DFT results

| crystal | space group | case | theory | remark | result | measured |
|---|---|---|---|---|---|---|
| Sc4AlBN6 | P3m1 | - | PET-MAD-S 1.6 (machine-learned potential) | - | average volume per atom 12 Å³ per atom | - |
| Mg2Pb (dimagnesium plumbide) | Fm-3m | under 4 GPa | PET-OMat-S (machine-learned potential) | - | average volume per atom 25 Å³ per atom | Mg2Pb (Fm-3m) at ambient pressure: volume 26.62 Å³/atom (diffraction) |
| Ag4PdNiSn2 | Pm | +3% (001) biaxial strain | LAK | - | mean density of states in a window of roughly ±0.2 eV centred on E_F 0.444 states/eV per atom; total energy per atom referenced to zero strain 5.758 meV per atom; ⟨σ_∥⟩ (tension positive) 1.961 GPa | - |
| BSb (boron antimonide) | - | 2D slab | GGA-PBE | without LO-TO splitting | highest phonon wavenumber at q = 0 (without LO–TO splitting) 704 cm⁻¹ | - |
| rutile tungsten(IV) oxide | P4_2/mnm | - | GGA-PBEsol | - | unit-cell edge length a 4.966 Å; lattice parameter c 2.677 Å; crystal density 10.86 g/cm³; average nearest-neighbor distance ⟨d_NN⟩ 1.969 Å | WO2 (P21/c): density 11.05 g/cm³ |
| MgPb | Pmma | +1% [010] uniaxial strain | EAM (force field) | doubtful: it relaxed to a cell whose proportions differ from the given one's by over 8% | average volume per atom 26 Å³ per atom | - |
| TaWMo2N2 | P2_1/m | +3% [100] uniaxial strain | GGA-PBEsol | - | largest W–ligand distance in the first coordination shell 2.203 Å; mean ε_trans -0.917 % | - |
| In2GaAlO6 | R3 | - | MACE-MPA-0+D3(BJ) (machine-learned potential) | - | VRH shear modulus G 84.46 GPa; modulus of elasticity (Hill average) 218.1 GPa; C11 333.6 GPa; C12 153.6 GPa; C13 98.07 GPa; C33 238.8 GPa | - |
| orthorhombic caustic soda | - | - | PET-OMat-S (machine-learned potential) | without LO-TO splitting | highest phonon wavenumber at q = 0 (without LO–TO splitting) 3723 cm⁻¹ | - |
| LiMgP | P4/nmm | - | PET-OMat-S (machine-learned potential) | - | average volume per atom 16 Å³ per atom | - |
| W2Se3S | - | 2D slab, in-plane ε_xx = ε_yy = +1% | GGA-PBE | without LO-TO splitting | highest phonon wavenumber at q = 0 (without LO–TO splitting) 378 cm⁻¹ | - |
| Mo2SSe3 | Pmn2_1 | -2.4% (001) biaxial strain | rev-vdW-DF2 | - | orientationally averaged effective hole mass (harmonic average) 1.181 m0; total energy per atom referenced to zero strain 17.32 meV per atom; ⟨σ_∥⟩ (tension positive) -5.882 GPa | - |
| CsBiF6 | R-3 | +1% biaxial strain in the (0001) plane | PET-OMat-S (machine-learned potential) | - | average volume per atom 21 Å³ per atom | unstrained CsBiF6 (R-3): volume 18.78 Å³/atom (diffraction) |
| CaHgZn2S4 | P3m1 | - | GGA-PBE | - | formation energy per atom -0.8 eV per atom | - |
| Ge3Si13 | Cm | -1.6% (001) biaxial strain | GGA-PBE | - | calculated lowest direct band-gap energy E_dir 0.936 eV | - |
| Ca2Mn2N | P4/mmm | +0.5% (001) biaxial strain | r2SCAN+rVV10 | doubtful: differences from other cells or methods may come from unequal k-meshes, smearings or other settings | largest atomic spin magnetic moment 4.182 μB | - |
| In5GaAs2P4 | P1 | -1% [010] uniaxial strain | GGA-PBEsol | - | orientationally averaged effective hole mass (harmonic average) 0.091 m0; total energy per atom referenced to zero strain 0.720 meV per atom; σ (uniaxial, tension positive) -0.883 GPa | - |
| Co3S4 (cobalt(II,III) sulfide) | Fd-3m | uniaxially strained by +1.6% along [001], zero transverse strain | GGA-PBE | - | average nearest-neighbor distance ⟨d_NN⟩ 2.177 Å; shortest Co nearest-neighbour distance 2.142 Å; largest Co–ligand distance in the first coordination shell 2.274 Å | - |
| full-Heusler NbFe2Al | - | - | AM05 | - | calculated lowest direct band-gap energy E_dir 0.242 eV | - |
| tetragonal dimolybdenum boride | I4/mcm | -1% (001) biaxial strain | MACE-MPA-0 (machine-learned potential) | - | average volume per atom 12 Å³ per atom | unstrained Mo2B (I4/mcm): volume 12.15 Å³/atom (diffraction) |
| Lu3GaO6 | R3 | - | GGA-PBE | - | effective mass of electrons 0.38 m0 | - |
| InGaPAs | R3m | - | SCAN | doubtful: it includes the strain energy of another functional's geometry | formation energy per atom -0.3 eV per atom | - |
| cubic lutetium dihydride | - | ε_biax = +1% in the (111) plane, all other strains zero | GGA-PBEsol | - | average nearest-neighbor distance ⟨d_NN⟩ 2.157 Å; shortest Lu nearest-neighbour distance 2.157 Å; largest Lu–ligand distance in the first coordination shell 2.165 Å | - |
| rock salt lanthanum monoarsenide | - | under 2 GPa | GGA-PBE | without LO-TO splitting | highest phonon wavenumber at q = 0 (without LO–TO splitting) 130 cm⁻¹ | - |
| Sc2O2Se | I4/mmm | - | RPBE | - | formation energy per atom -2.7 eV per atom | - |
| BaSrZr2O6 | P4/mmm | - | GGA-PBE | - | calculated band gap 3.2 eV | - |
| T1-phase sodium metaniobate | Cmcm | -4.5% (001) biaxial strain | GGA-PBEsol | - | unit-cell edge length a 7.373 Å; b-axis length 7.455 Å; lattice parameter c 7.988 Å; crystal density 4.959 g/cm³; average nearest-neighbor distance ⟨d_NN⟩ 2.029 Å; shortest Nb nearest-neighbour distance 1.932 Å | unstrained NaNbO3 (orthorhombic, Pbcm): density 4.55 g/cm³ |
| AuIn4 | Ccce | - | GGA-PBE | - | largest Au–ligand distance in the first coordination shell 2.904 Å | - |
| omeiite (OsAs2) | Pnnm | +1.5% biaxial strain in the (010) plane | LDA | - | total energy per atom referenced to zero strain 9.291 meV per atom; ⟨σ_∥⟩ (tension positive) 5.657 GPa | - |
| GaAlO3 | R3m | - | WC | - | orientationally averaged effective hole mass (harmonic average) 0.767 m0 | - |
| Hf2AuAl3 | R-3m | -1.2% (11-20) biaxial strain | vdW-DF-cx | - | average volume per atom 17 Å³ per atom | - |
| Pb2SnSSe2 | Immm | -1.5% uniaxial strain along [100] | PET-OMat-S (machine-learned potential) | - | average volume per atom 28 Å³ per atom | - |